Compound & Symmetry & Case & Functional & Remark & Result & expt. \\
\hline
2H-GaSb & - & (11-20)-oriented surface, t_film = 6.5 Å & HSE06@PBE & - & calculated band gap Eg 0.96 eV & GaSb (P63mc): band gap 0.84 eV (nanostructure, monochromated valence EELS onset) \\
Ga2SeS & - & sheet & DFT-HSE06 & doubtful & electron affinity χ 3.66 eV & - \\
CdI2-type FeBr2 & P-3m1 & - & DFT (LDA) & - & net magnetization 1.33 Bohr magnetons per atom & saturation moment per atom 1.416 μB (in a saturating field, 4.2 K, magnetization above the metamagnetic transition at 3.15 T) \\
MoRu & P-6m2 & (11-20) surface, 8.3 Å film & DFT-PBE & - & E_surf 2.59 J m-2 & - \\
ordered Ga0.2Al0.8As & I-4 & (100)-oriented surface, t_film = 13.5 Å & DFT-PBEsol & - & electron affinity χ 4.39 eV & - \\
hexagonal Pd2As & - & - & DFT-PBEsol & - & mean density of states in a window of roughly ±0.4 eV centred on EF 0.516 states/eV per atom & - \\
zinc-blende AlP & F-43m & (110) surface, 11.7 Å film & PBE+D3 & - & E_vac − E_VBM 5.72 eV & - \\
MnCoF4 & Cmm2 & Vac_Co× defect, 24 atoms per supercell & DFT-PBE & doubtful: the moment doesn't fit the electron count, so bands are partly filled on this k-mesh & total spin moment per cell 1.8 μB; maximum local spin moment 4.444 μB & - \\
Ru2ZnGe & P4/mmm & (110)-oriented surface, t_film = 6.3 Å & r²SCAN+rVV10 & - & mean density of states in a window of roughly ±0.2 eV centred on EF 1.137 states/eV per atom & - \\
Mg2ZnO3 & P3m1 & Al_Zn defect (site 1 of 2), 1 of 6 replaced & MACE-MPA-0 (machine-learned potential) & - & substitution energy -2.66 eV & - \\
wurtzite CdS & P63mc & Cl substituting for S, 1 in 18 & PET-OMat-S+D3(BJ) (machine-learned potential) & - & substitution energy -0.10 eV & - \\
ordered ZnS0.75Se0.25 & Cm & - & DFT-PBE & - & shortest nearest-neighbor distance 2.345 Å & - \\
KFeSe2 & C2/c & (001)-oriented surface, t_film = 5.2 Å & DFT-PBE & not the ground state & net magnetization 0.72 Bohr magnetons per atom & - \\
ordered Sn0.5Ge0.5N & Ima2 & (010)-oriented surface, t_film = 7.8 Å & PBE0@PBE & - & calculated band gap Eg 2.55 eV & - \\
ThWB4 & Cmmm & Mo substituting for W, 1 in 4 & PET-OMat-S (machine-learned potential) & - & substitution energy -0.33 eV & - \\
SrNi2As2 & I4/mmm & Vac_Ni× defect, biaxial ε∥ = +1.2%, (001) plane in the ordered lattice's basis, cell size 25 atoms, μi at pure-element values & DFT-PBE & - & ΔEf 0.51 eV & - \\
ordered CdS0.2Te0.8 & R3m & (11-20)-oriented surface, t_film = 9.2 Å & DFT-r2SCAN & - & E_vac − E_VBM 5.69 eV & - \\
ScTaC2 & R-3m & (11-20)-oriented surface, t_film = 9.6 Å & DFT-PBE & - & work function Φ 3.61 eV & - \\
BeSiCTe & R3m & 2D sheet, thickness of 4 layers & PBE+D3(BJ) & - & cleavage energy Ecl 0.66 J m-2 & - \\
ordered Zr0.5Ti0.5O2 & I-4m2 & (100)-oriented surface, t_film = 5.8 Å & MACE-MPA-0 (machine-learned potential) & - & E_surf 0.62 J m-2 & - \\
InBr & Cmcm & - & DFT-PBEsol & - & ΔHf -0.74 eV/atom & formation enthalpy -175 kJ/mol (TlI type) \\
ordered PbS0.5Se0.5 & P3m1 & (11-20)-oriented surface, t_film = 10.4 Å & DFT-HSE06 & - & calculated smallest valence-to-conduction band gap at the same k-point 0.940 eV & bulk PbS0.5Se0.5 (alloy, Fm-3m): band gap 0.33 eV (300 K) \\
Zr2Au & I4/mmm & (100)-oriented surface, t_film = 9.9 Å & rev-vdW-DF2 & - & work function Φ 3.68 eV & - \\
chalcopyrite CdSnAs2 & - & (110)-oriented surface, t_film = 4.3 Å & DFT-HSE06 & - & electron affinity χ 3.97 eV & CdSnAs2 (I-42d): electron affinity 4.9 eV \\